DFT-LDA predicts that full-Heusler CrCo₂Al ((001)-plane biaxial strain: +2%) has a computed band gap of 0.00 eV. As measured, unstrained CrCo2Al (L2_1, Fm-3m) has a band gap of 0 eV (metallic, no gap). HSE06 hybrid DFT predicts that Ba₂SrNa (space group Cmmm) has a computed band gap of 0.00 eV. N12 predicts that Cd5Se3Te2 (space group R3m) (+1.5% uniaxial strain along [0001], other dimensions held) (remark: doubtful: the gap is so narrow that the bands may be crossed or inverted) has a computed band gap of 0.12 eV. When CdSe0.6Te0.4 (hexagonal, P63mc) is measured, the band gap is 1.55 eV (film, optical absorption). HISS gives M-type lutetium orthotantalate a computed band gap of 6.56 eV. HSE06 hybrid DFT predicts that SrMg₃O₄ (space group Cmmm) has a computed band gap of 4.82 eV. GW (G0W0@PBE) gives SrCaAuSb (space group F4̄3m) a computed band gap of 1.02 eV. DFT (PBEsol) gives Al6AsPS4 (space group C2/m) (on the lattice of Sc6AsPS4) a computed band gap of 0.00 eV. DFT (PBEsol) predicts that GaAlNP (space group P3m1) (lattice parameters set to GaAlNAs values) has a computed band gap of 0.00 eV. HSE12 predicts that CoPd₇ (space group Fm3̄m) has a computed band gap of 0.00 eV. GFN1-xTB (tight binding) gives B₃NP₂ (space group Imm2) (ε_[010] = +3%, uniaxial) a computed band gap of 1.92 eV. HSE06 hybrid DFT gives ordered Mg₀.₅Zn₂.₅Y₂Mn (space group I4mm) a computed band gap of 0.00 eV. HISS+SOC predicts that W₂Nb (space group Cmcm) has a computed band gap of 0.00 eV. DD-RSH-CAM predicts that InAl₂N₃ (space group P3m1) (ε_[0001] = +1.5%, uniaxial) has a computed band gap of 2.48 eV. HSE06 hybrid DFT gives In4AlPAs4 (space group Imm2) (at 1.5 GPa) a computed band gap of 1.08 eV. LAK predicts that Nb₃In (space group Cmmm) has a computed band gap of 0.00 eV. As measured, Nb3In (Pm-3n) has a band gap of 0 eV (a metal, no gap). HSE06 hybrid DFT gives In₂B₂AsSb₃ (space group Pmm2) a computed band gap of 0.00 eV. HSE06 hybrid DFT predicts that Zr₂VB₄ (space group Immm) (+2.4% (001) biaxial strain, out-of-plane dimension fixed) has a computed band gap of 0.00 eV. HSE06 hybrid DFT gives Hf3Zn2In (space group P4/mmm) (+0.5% uniaxial strain along [001]) a computed band gap of 0.00 eV. HSE06 hybrid DFT gives WTi (space group Fd3̄m) a computed band gap of 0.00 eV. DD-RSH-CAM predicts that CaSn₂Se₃ (space group Immm) (+0.75% shear, axes [001] and [010]) has a computed band gap of 0.65 eV. HSE06+D3(BJ) gives SnPtS3Se (space group Cm) (+3% uniaxial strain along [001]) a computed band gap of 1.05 eV. r2SCAN meta-GGA gives SrMg₂N₂ (space group P3̄m1) (ε_[11̄00] = +0.75%, uniaxial) a computed band gap of 2.40 eV. optB88-vdW predicts that Pt₃Cu₅ (space group R3̄m) has a computed band gap of 0.00 eV. r2SCAN meta-GGA predicts that ordered In₀.₅Al₀.₅P₀.₅As₀.₅ (space group Pmm2) (lattice parameters set to InGaPAs values) has a computed band gap of 1.34 eV. r2SCAN meta-GGA predicts that K4InI4Br (space group Cm) has a computed band gap of 3.05 eV. r2SCAN meta-GGA gives 2H-germanium (remark: doubtful: the gap is so narrow that the bands may be crossed or inverted) a computed band gap of 0.07 eV. PBEsol+DMFT gives VRhPtZn (space group I4̄m2) a computed band gap of 0.00 eV. DFT (PBEsol) predicts that Cd3N2 (space group P-3m1) (on the lattice of Ca3N2) has a computed band gap of 0.00 eV. HSE06 hybrid DFT predicts that ZrWSn₂S₈ (space group C2/m) has a computed band gap of 0.00 eV. DFT (PBEsol) gives TaRuAgCu (space group Pmmm) a computed band gap of 0.00 eV. HSE06 hybrid DFT predicts that Na₂HfSO₆ (space group R3̄) has a computed band gap of 5.04 eV. r²SCAN-L predicts that Au₂AgCuIn₂ (space group C2) has a computed band gap of 0.00 eV.